Calculated properties

Zr2CuGe4 (zirconium copper germanide) (Amm2, No. 38) / r2SCAN+rVV10 / theoretical band gap Eg: 0.00 eV
Ba3BiN (P63/mmc), neutral N vacancy, N-rich / r2SCAN+rVV10 / defect formation energy: 2.89 eV
Tl7AuTi8W8O40F8 (Cm, No. 8), spin-unpolarized / r2SCANh / volume: 15.0 Å^3/atom
Heusler Cu2HfAl (Fm-3m), (110) surface / RPBE / RPBE Ead(CO): -1.952 eV
CaLaMgWO6 (Pc, No. 7) / r2SCAN+U / rigidity modulus: 54 GPa / elastic modulus (E): 144 GPa
AgBiTe2 (silver bismuth telluride) (R-3m, No. 166) / r2SCAN / rigidity modulus: 19 GPa / elastic modulus (E): 51 GPa
intermetallic CrAl7 (Fm-3m, No. 225) / r2SCAN / E_f: -0.06 eV per atom [expt.: CrAl7 (θ, C2/m): formation enthalpy -107 kJ/mol]
V2CAs MAX phase, neutral Va_C center / r2SCAN / ΔM_tot per vacancy: 0.00 μB
intermetallic Sc5Sn4 (Pnma, No. 62) / r2SCAN / E_f: -0.73 eV per atom
Pd5Au7 (C2/m) / r2SCAN / E_f: -0.08 eV per atom
LiEuAg2P2 (lithium europium silver phosphide) (P-3m1, No. 164) / r2SCAN / magnetic moment: 0.00 μ_B/atom
B19 MoPt, (001) face / BEEF-vdW, on RPBE's structures / BEEF-vdW oxygen adsorption energy E_ads: -0.68 eV / BEEF-vdW nitrogen adsorption energy E_ads: -0.47 eV / BEEF-vdW adsorption energy of N relative to that of O: 0.21 eV
inverse Heusler Fe2CoSi / r2SCAN / volume: 10.8 Å^3/atom
In2TeS2 (Cc, No. 9) / HSE06 / theoretical band gap Eg: 1.94 eV
Ca7NiMo8O32 (calcium nickel molybdenum oxide) (P1, No. 1) / r2SCAN / Debye-averaged speed of sound: 3.20 km/s / maximum sound velocity over all directions: 6.09 km/s / speed of the slowest acoustic mode in its slowest direction: 2.42 km/s / longitudinal acoustic impedance of the polycrystalline aggregate: 23.4 MRayl / minimum lattice thermal conductivity at 300 K (Cahill model): 1.00 W/mK
intermetallic LaNiIn (P-62m, No. 189) / r2SCAN / volume: 22.4 Å^3/atom
Ag6GeO4(SO4) (I41/amd), Mn on Ge's site / a hydrogen-like model (on r2SCAN's band mass) (remark: a hydrogen-like estimate) / donor transition level below the conduction band minimum: 0.23 eV / deepest defect energy level (above the VBM or below the CBM, whichever is closer): 0.23 eV
NaCuTiS3 (Pnma), (101) surface / r2SCAN / specific surface energy: 0.44 J m-2
Cs3GaSe3 (cesium gallium selenide) (P21/c, No. 14) / r2SCAN / magnetic moment: 0.00 μ_B/atom
HgGa2Se2 (mercury gallium selenide) (R-3m, No. 166) / rev-vdW-DF2 / density ρ: 6.03 g/cm³ / energy relative to competing phases: 25 meV per atom
Gd2SCl4 (C2/c, No. 15) / PBEsol ΔSCF, scaled to measurement / estimated lowest 4f→5d absorption energy of Ce³⁺: 3.52 eV
MgC20N2F28 (P-1, No. 2), (110) face / r2SCAN+rVV10 / specific surface energy: 0.10 J m-2
CdPtF6 (cadmium platinum fluoride) (R-3, No. 148) / HSE06 / theoretical band gap Eg: 4.46 eV
YCrO4 (yttrium chromium oxide) (I41/a, No. 88) / HSE06 / theoretical smallest direct band-gap energy Eg,dir: 1.91 eV